DFT results

r2SCAN meta-GGA run on Ac₂Zr₂O₇ in Fd3̄m finished: enthalpy of formation = -3.77 eV/atom
r2SCAN+rVV10 run on Na₃InU₃Se₈ in R3̄m finished: enthalpy of formation = -1.39 eV/atom
r2SCAN meta-GGA run on VRu₆Si₅ in Cmmm finished: enthalpy of formation = -0.63 eV/atom
r2SCAN meta-GGA run on Mg₄PtAu in R3̄m finished: enthalpy of formation = -0.55 eV/atom
r2SCAN meta-GGA run on BiMgIrO6 in P-31c finished: enthalpy of formation = -1.31 eV/atom
r2SCAN meta-GGA run on Ba₃Am₂O₇ in I4/mmm finished: enthalpy of formation = -3.01 eV/atom
r2SCAN+rVV10 run on nitronium nitrate (N2O5) in P63/mmc finished: enthalpy of formation = -0.18 eV/atom; vs experimental value: formation enthalpy = -43.1 kJ/mol, or -0.0638 eV per atom (at 298 K)
r2SCAN+rVV10 run on K2MgI2Br2 in C2/m finished: enthalpy of formation = -1.64 eV/atom
r2SCAN meta-GGA run on CaRh₂In₃ in Cmcm finished: enthalpy of formation = -0.55 eV/atom
r2SCAN+U+rVV10 run on Cs₂CuNiCl₆ in I4/mmm finished: enthalpy of formation = -1.46 eV/atom
r2SCAN+rVV10 run on Cs₃AuBrF in P2₁/m finished: enthalpy of formation = -1.65 eV/atom
r2SCAN meta-GGA run on Y₅Ir₂In in I4/mcm finished: enthalpy of formation = -0.74 eV/atom